Simulation summary

| Formula | Space group | Functional | Elastic stiffness constant C33 [GPa] | Elastic stiffness constant C44 [GPa] | Elastic stiffness constant C66 [GPa] | expt. |
|---|---|---|---|---|---|---|
| alpha-FeBiO3 | - | vdW-DF3-opt2 | 144 | 36.4 | 44.5 | C44 40 GPa (by acoustic pump-probe spectroscopy, on a single crystal) |
| zinc-blende CdS | F-43m | BLYP | 60.2 | 25.6 | 25.6 | - |
| β-FeB | Pnma | revPBE+D3 | 559 | 227 | 227 | - |
| C54 TiSi2 | - | optB86b-vdW | 400 | 72.0 | 115 | - |
| YB6 | Pm-3m | BLYP | 437 | 35.7 | 35.7 | - |
| almandine (Al2Fe3Si3O12) | - | r²SCAN+U | 307 | 95.0 | 95.0 | C44 94.4 GPa (almandine garnet, single crystal, 293 K, natural garnet) |
| gamma-CuI | F-43m | BLYP | 41.4 | 19.9 | 19.9 | C44 18.2 GPa (sphalerite) |
| B1 PbTe | - | vdW-DF-cx | 126 | 13.9 | 13.9 | C44 13.43 GPa (rock salt, 300 K) |
| triclinic CuWO4 | P-1 | optB86b-vdW | 180 | 71.2 | 72.0 | - |
| C16 Al2Cu | - | r²SCAN+rVV10 | 210 | 29.7 | 48.8 | - |
| Cr3C2 | Pnma | PBE+D3 | 531 | 250 | 261 | - |
| schreibersite (Fe3P) | - | DFT (PBE) | 295 | 90.2 | 97.0 | - |
| wolframite NbInO4 | - | HSE06 hybrid DFT | 305 | 73.1 | 57.0 | - |
| TiOCl | Pmmn | r²SCAN+D3 | 33.7 | 13.3 | 50.6 | - |
| chalcopyrite AlCuS2 | I-42d | DFT-LDA | 133 | 53.2 | 52.3 | - |
| perovskite SnCaO3 | - | revPBE | 224 | 67.9 | 83.2 | - |